Calculated properties

Within DFT-PBEsol, the (010) InGa₅As₆ surface (Cm, No. 8) (thickness t = 12.2 Å) is found to have a VBM depth below vacuum of 4.94 eV.

Experimentally, the (10-10) surface of ZnO (P63mc) has an ionisation energy of 7.82 eV ((10-10) face). the (101̄0) wurtzite ZnO surface (P6₃mc, No. 186) (thickness t = 5.6 Å) was studied in PBE+D3+U, where its VBM depth below vacuum equals 6.18 eV.

Within DFT-PBEsol, the (001) scheelite ZrGeO₄ surface (thickness t = 5.3 Å) is found to have a VBM depth below vacuum of 7.42 eV.

the (111) Cs₂SnCl₆ surface (Fm3̄m, No. 225) (thickness t = 17.3 Å) was studied in HSEsol, where its VBM depth below vacuum equals 7.79 eV.

Within DFT (LDA), the (112̄0) BeGePAs surface (R3m, No. 160) (thickness t = 3.8 Å) is found to have a VBM depth below vacuum of 5.64 eV.

Within DFT (LDA), the (101̄0) CsCaBr₃ surface (P6₃/mmc, No. 194) (thickness t = 13.4 Å) is found to have a VBM depth below vacuum of 6.34 eV.

A 2D sheet of H₄MgMnO₄ was studied in DFT-PBEsol (remark: not the ground state), where its VBM depth below vacuum equals 1.57 eV.

Within r2SCAN+rVV10, a (110) thin film of Cs₂PtBr₆ (t ≈ 8 Å, outermost Br atoms replaced with H) is found to have a VBM depth below vacuum of 5.70 eV.

the (100) SnGeO₄ surface (P4̄2₁m, No. 113) (thickness t = 9.2 Å) was studied in PBE0@PBE, where its VBM depth below vacuum equals 9.77 eV.

Within TPSS, a 2D sheet of InGaSe₂ (R3m, No. 160) (3L) (remark: doubtful) is found to have a VBM depth below vacuum of 5.70 eV.

In the lab, ZnTe (F-43m) shows an ionisation energy of 5.79 eV. Within DFT-PBEsol, the (112̄0) wurtzite ZnTe surface (P6₃mc, No. 186) (thickness t = 8.6 Å) is found to have a VBM depth below vacuum of 5.36 eV.

Within HSE06@PBE, the (001) surface of rock-salt PbSe (Fm-3m) (12.2 Å film) is found to have a VBM depth below vacuum of 4.63 eV.

the (010) LiSbSe₂ surface (Cm, No. 8) (thickness t = 8.4 Å) was studied in DFT-PBE, where its VBM depth below vacuum equals 4.97 eV.

The (11-20) surface of TlAlPAs (P3m1) (8.2 Å film) was studied in optB88-vdW, where its VBM depth below vacuum equals 5.54 eV.

Within DFT (LDA), a sheet of InGaSSe (remark: doubtful) is found to have a VBM depth below vacuum of 5.94 eV.

Within DFT-PBEsol, a 2D sheet of Ge₂SSe is found to have a VBM depth below vacuum of 4.43 eV.